First-principles data

Calculations on CrIrTeO6 (P42nm) with HSE06 yield a calculated energy band gap of 1.8 eV. Calculations on monoclinic SrLaMnNbO6 (Pc) with Boltzmann equation in the hybrid HSE06 (remark: without scattering by spins) yield a HSE06 Boltzmann-transport lattice thermal conductivity anisotropy (highest/lowest direction) at 300 K of 1.28, a lowest directional lattice thermal conductivity at 300 K from the Boltzmann transport equation with HSE06 of 2.24 W/m·K and an average lattice thermal conductivity at 300 K (HSE06) of 2.6 W/m·K. Experiment gives Li3TaO4 (alloy, Fm-3m) a smallest direct gap of 4.95 eV (diffuse reflectance) and a band gap of 4.65 eV. Calculations on Li3TaO4 (P2/c) with HSE06 yield a calculated minimum direct energy gap of 6.18 eV and a calculated band gap with SOC of 6.11 eV. With r²SCAN, we obtain for cubic BaCaAlTaO6 (F-43m) a mass density of 6.65 g/cm^3, an energy above the lowest-energy combination of other phases of 63 meV atom⁻¹ and a cohesive energy of 6.55 eV per atom. Calculations on ScRhGe (Pnma) with r²SCAN yield a formation energy of -1.1 eV per atom. With derived from AMSET without the carriers' screening of phonons (r²SCAN's bands fitted to HSE06's, with spin-orbit coupling), and from the phonons' Boltzmann equation (r²SCAN+rVV10), we obtain for monoclinic Tl4Si2Te5Se (P21) (temperature: 300) an n-type zT_max at 600 K with κ_lat extrapolated from 300 K of 1.53. Calculations on the (0001) surface of CdI (P-3m1) with r²SCAN+rVV10 yield a VBM depth below vacuum of 6.0 eV. With r²SCAN+rVV10, we obtain for tetragonal MgCd2Sb2 (I41/acd) a mass density of 5.50 g/cm^3, an energy above the lowest-energy combination of other phases of 15 meV atom⁻¹ and a cohesive energy of 2.21 eV per atom. Calculations on rhombohedral Li2InAl (R-3m) with r²SCAN yield a calculated energy band gap of 0.0 eV. Calculations on tetragonal Pd6PH3 (P4mm) with r²SCAN yield a B0 of 169 GPa. With r²SCAN, we obtain for monoclinic BeCo2N2 (Pm) (spin polarization neglected) a formation energy of 0.0 eV per atom. With r²SCAN+rVV10, we obtain for trigonal HoMg2S3 (P-3m1) a lowest plasma energy Ep over electric-field directions of 1.30 eV, a middle principal plasma frequency normalised by the highest of 1, a solar absorptance of a flat surface of 65 %, a visible light transmission (VLT) at 10 nm film thickness of 84 %, a plasmonic quality factor −ε1/ε2 at 1550 nm of 5.34 and a reflectance (1550 nm) of 67 %. With Meep, on r²SCAN, we obtain for orthorhombic PrRe4Si2 (Cmmm) a photomask dense-line image contrast of 92.7 % and a mask's best-focus shift between two pitches of 7.0 nm. Calculations on the (0001) surface plane of rhombohedral Sc2B3O (R-3m) with r²SCAN yield an E_surf of 0.1 J m⁻². With r²SCAN, we obtain for TlPbTa3O7(TeO3)F2 (P212121) a mass density of 7.48 g/cm^3, an energy above the lowest-energy combination of other phases of 42 meV atom⁻¹ and a cohesive energy of 5.86 eV per atom. Calculations on the (10-11) surface of LiBe3NOF8 (R3) with r²SCAN+D3 (remark: may be polar) yield an E_surf of 0.3 J m⁻². With PBEsol, we obtain for Ti4NbCN4 (R3m) a B0 of 301 GPa. With r²SCAN+rVV10, we obtain for the (01-12) surface plane of trigonal NaAl2GeAs (P3m1) an E_surf of 0.7 J m⁻². Calculations on tetragonal Zn4BeO5 (I-4) (bands: hse06, direction: fastest, kelvin: 600, field: 100, length: 50) with ensemble Monte Carlo (on r²SCAN's valleys corrected by HSE06) yield an electron drift velocity at 100 kV/cm and 600 K of 0.69 10⁷ cm/s, an average energy per electron at 600 K in an electric field of 100 kV/cm of 0.092 eV, a transient electron drift velocity averaged over the initial 50 nm at 100 kV/cm and 600 K of 0.66 10⁷ cm/s and a longitudinal electron mobility (∥ E, Monte Carlo, 600 K) of 78 cm²/(V s). Calculations on tetragonal In3AlN4 (I-42m) with r²SCAN+rVV10 yield a shear modulus of 69 GPa and a Young's modulus E of 181 GPa. With r²SCAN+rVV10, we obtain for monoclinic NaAsSeS (Cc) a volume per atom of 24 Å³ per atom. Calculations on rhombohedral Na9CoGe6O18 (R3c) with r²SCAN+rVV10 yield a net magnetic moment μ of 0.0 μ_B/atom. With r²SCAN, we obtain for tetragonal Li8CuAg2AuSb4 (I-42m) a volume per atom of 17 Å³ per atom. With HSE06, we obtain for tetragonal ZnAlReN4 (I-4) a volume per atom of 13 Å³ per atom. Calculations on Ag2CdGeTe2Se2 (C2) with r²SCAN with independent particles and HSE06's gap, where absorption reaches 1 per μm yield an absorption onset (α = 1 μm⁻¹) of 0.84 eV. Calculations on orthorhombic HfSnO4 (Cmmm) (temperature: 300, grain: 20) with PBEsol yield a phonon thermal conductivity κph in the best heat-conducting direction at 300 K (Boltzmann transport, PBEsol functional) of 40.80 W/m·K, a κl,avg (300 K, isotopically pure, BTE, PBEsol) of 29.29 W/m·K, a four-phonon scattering fraction for heat-carrying phonons at 300 K (BTE, PBEsol) of 4.0 %, a thermal-conductivity-weighted median phonon mean free path Λ50 at 300 K (Boltzmann transport, PBEsol) of 65.9 nm, a κL along a at 300 K (PBEsol, phonon BTE) of 22.31 W/m·K and a κph,b (300 K, PBEsol BTE) of 23.25 W/m·K. With r²SCAN+rVV10, we obtain for monoclinic Cs2S2O5 (P21/m) a B0 of 23 GPa. Calculations on zincblende MgSe with r²SCAN yield a shear modulus of 18 GPa and a Young's modulus E of 47 GPa. With r²SCAN+U, we obtain for cubic K2TiW3O12 (Pn-3m) a formation energy of -2.4 eV per atom. Calculations on Hg(IO3)2 (P21) with r²SCAN+rVV10 yield a mass density of 6.56 g/cm^3, an energy above the lowest-energy combination of other phases of -76 meV atom⁻¹ and a cohesive energy of 2.70 eV per atom. With r²SCAN, we obtain for the (110) surface of PdSn2O6 (P42/mnm) a VBM depth below vacuum of 7.4 eV. With r²SCAN, we obtain for SrLaZnTl (F-43m) a formation energy of -0.4 eV per atom.